{"formula": "rhombohedral IrBiCa2O6", "sg": "R-3", "xc": "r2SCAN meta-GGA", "calculated E_g (direct) [eV]": 0.30, "calculated E_g (with SOC) [eV]": 0.00}
{"formula": "triclinic Sc(NO3)2(OH)·3H2O", "sg": "P-1", "xc": "HSE06 hybrid DFT", "calculated E_g (direct) [eV]": 5.65, "calculated E_g (with SOC) [eV]": 5.60}
{"formula": "paraelectric hexagonal MnYO3", "xc": "HSE06 hybrid DFT", "calculated E_g (direct) [eV]": 2.57, "lab value": "MnYO3 (P63cm): optical gap 1.35 eV (powder, absorption edge)"}
{"formula": "Ba2InSbO6", "sg": "Fm-3m", "xc": "HSE06 hybrid DFT", "calculated E_g (direct) [eV]": 2.62, "calculated E_g (with SOC) [eV]": 2.62, "calculated direct band gap with SOC [eV]": 2.62}
{"formula": "monoclinic Ac2YRb3S6", "sg": "C2/m", "xc": "HSE06 hybrid DFT", "calculated E_g (direct) [eV]": 3.73, "calculated E_g (with SOC) [eV]": 3.52, "calculated direct band gap with SOC [eV]": 3.66}
{"formula": "rhombohedral UBa3LiS6", "sg": "R-3c", "xc": "HSE06 hybrid DFT", "calculated E_g (direct) [eV]": 2.70}
{"formula": "Na3Pm2HoSe6", "sg": "C2/m", "xc": "HSE06 hybrid DFT", "remark": "4f levels left out", "calculated E_g (direct) [eV]": 3.00}
{"formula": "monoclinic ordered OsAs0.5P1.5", "sg": "Pm", "xc": "HSE06 hybrid DFT", "calculated E_g (direct) [eV]": 1.71, "calculated E_g (with SOC) [eV]": 1.15, "calculated direct band gap with SOC [eV]": 1.59}
{"formula": "monoclinic CdHF3", "sg": "P21/c", "xc": "HSE06 hybrid DFT", "calculated E_g (direct) [eV]": 6.12, "calculated E_g (with SOC) [eV]": 6.06}
{"formula": "trigonal Sn2HfBa3O9", "sg": "P-3m1", "xc": "HSE06 hybrid DFT", "calculated E_g (direct) [eV]": 4.60, "calculated E_g (with SOC) [eV]": 4.33, "calculated direct band gap with SOC [eV]": 4.56}
{"formula": "rhombohedral SnP2Se6", "sg": "R3", "xc": "HSE06 hybrid DFT", "calculated E_g (direct) [eV]": 1.59, "calculated E_g (with SOC) [eV]": 1.33, "calculated direct band gap with SOC [eV]": 1.48}
{"formula": "monoclinic ZrUNa2N4", "sg": "P2/m", "xc": "r2SCAN meta-GGA", "calculated E_g (direct) [eV]": 1.32, "calculated E_g (with SOC) [eV]": 0.84}
{"formula": "orthorhombic CoSr2RbO4", "sg": "Cmcm", "xc": "r2SCAN+U", "calculated E_g (direct) [eV]": 1.70}
{"formula": "triclinic WCaSrBaO6", "sg": "P-1", "xc": "HSE06 hybrid DFT", "calculated E_g (direct) [eV]": 4.53, "calculated E_g (with SOC) [eV]": 4.49, "calculated direct band gap with SOC [eV]": 4.51}
{"formula": "monoclinic TiNp2Li3S6", "sg": "C2/m", "xc": "HSE06 hybrid DFT", "calculated E_g (direct) [eV]": 1.28}
{"formula": "trigonal RbK3Te2O6", "sg": "P-3", "xc": "HSE06 hybrid DFT", "calculated E_g (direct) [eV]": 4.93, "calculated E_g (with SOC) [eV]": 4.73, "calculated direct band gap with SOC [eV]": 4.92}